Computed values

## Al3GaN8Sc4 [Pm]
GGA-PBEsol results
volume per atom: 10.0 Å³/atom

## TiSnSi2O8 [P3], P3 order with 88% unlike pairs
r²SCAN results
remark: doubtful: it includes the strain energy of another functional's geometry
E_rel (reference: P3 ordering, 25% unlike pairs): -13.58 meV per atom

## Cu2GaScO4 [P-3m1]
r²SCAN results
elastic tensor component C33: 450.4 GPa
elastic tensor component C44: 25.76 GPa

## PbZrN2 [P3m1], at 6 GPa
GW (G₀W₀@PBE) results
calculated smallest valence-to-conduction band gap at the same k-point: 0.976 eV

## HCrO2 [Cmcm]
PET-OMat-S (machine-learned potential) results
volume per atom: 8.8 Å³/atom
lab value: HCrO2 (Pmn21): volume = 7.70 Å³/atom (diffraction)

## Ca2MgH4P2O10 [P-1], +1% biaxial strain in the (001) plane
GGA-PBEsol results
E_strain: 0.873 meV per atom
average in-plane stress (tensile positive): 1.794 GPa

## GaN3Sc2 [P-3m1], -1.5% (0001) biaxial strain
TASK results
calculated smallest valence-to-conduction band gap at the same k-point: 2.744 eV

## Se4Ta [P4/mcc]
SCAN results
E_form: -0.52 eV/atom

## B4W [Immm], (001) biaxial strain, ε_∥ = +1.5%, ε_⊥ = 0
MACE-MPA-0 (machine-learned potential) results
E_strain: 6.547 meV per atom
average in-plane stress (tensile positive): 7.967 GPa

## ordered Ga0.5Al0.5N [R-3m]
PET-OMAD-S (machine-learned potential) results
Hill shear modulus: 159.8 GPa
Hill Young's modulus E_H: 395.9 GPa
elastic tensor component C11: 524.3 GPa
elastic tensor component C12: 134.2 GPa
elastic tensor component C13: 96.17 GPa
elastic tensor component C33: 572.3 GPa

## ordered In0.5Ga0.5Te [R3m]
PBEsol+D3(BJ) results
volume per atom: 30.8 Å³/atom

## Si5Sn7 [P3m1], -3% (0001) biaxial strain
GGA-PBE results
remark: doubtful
E_strain: 16.75 meV per atom